According to r²SCAN, neutral Mg on the Ag site in Ca3Mg2Ag [P4/mmm] (24-atom host supercell) has a density of states within about 0.4 eV of the Fermi level of 0.750 states/eV per atom.
According to rVV10, a two-dimensional crystal of PtV2Se6 [C2/m] (1L) has a cleavage energy of 0.50 J/m².
At the TM level, neutral Pt on the Ca site in Ca2Pt3Cu [R-3m] (24-atom supercell, elemental reference states) (remark: doubtful: it includes the strain energy of another functional's geometry) shows a formation energy of 1.83 eV.
According to GGA-PBEsol, KBaMo6Te6 [P-6] has a volume of 25.4 Å³ per atom.
According to HSE, TiW3N4 [Imm2] has a density of states within about 0.2 eV of the Fermi level of 0.324 states/eV per atom.
At the LDA level, a (1 0 0) slab of CaFeCoC2 [I-4m2] (slab thickness = 6.8 Å) shows an ionization potential of 4.31 eV.
According to HSE12, Au2Zn2Al [Cmc21] has a calculated band gap of 0.00 eV.
According to MS-PBEl, RuCoAg2 [P-3m1] has a density of states within about 0.4 eV of the Fermi level of 0.861 states/eV per atom, a spin polarisation near the Fermi level of -25.38 % and a largest spin moment on one atom of 1.976 μB.
At the HSE06+SOC level, a Gd dopant on a Mo site in α-MoO3 (x_Gd = 25%) shows a calculated widest gap near the Fermi level of 2.196 eV, a calculated gap between filled and empty levels of 2.196 eV, a net spin moment of the cell of 5.951 μB, a largest spin moment on one atom of 6.805 μB and a largest orbital moment on one atom, in size of 0.011 μB. In the lab, undoped MoO3 (orthorhombic alpha-MoO3, Pnma) shows a band gap of 3.2 eV.
At the r²SCAN+D3(BJ) level, an Al dopant on a Ga site in Au2GaSn2 [Cmc21] (1/6 substitution) shows a substitution energy of -0.16 eV.
According to HSE, Sn4BiAsP [P21/m] has a calculated band gap of 0.00 eV.
At the MS2 level, the (11-20) surface of Cd5S2Se3 [R3m] (8.5 Å film) shows an ionization potential of 5.95 eV.